First-principles data

According to HSEsol+SOC, the (0 1 0) face of AuV (P21/m, No. 11) (4.1-Å-thick slab) has a density of states within about 0.2 eV of the Fermi level of 0.401 states/eV per atom.
According to r²SCAN, the (100) surface of Sn2Ge3SeTe4 (Imm2) (4.2 Å film) has a surface energy of 0.20 J/m².
In experiments on bulk SrP2 (P21/c), the band gap is 1.3 eV (UV-vis spectroscopy). At the vdW-DF3-opt2 level, the (0 0 1) face of SrP2 (P21/c, No. 14) (8.9-Å-thick slab) (remark: doubtful: the cells may differ in a second way, such as a distortion that only some of them made, so their differences needn't come from the stated change) shows a theoretical band gap of 0.36 eV.
According to r2SCAN+rVV10, ScLaGeO5 (C2/c, No. 15) has a formation energy of -3.18 eV per atom.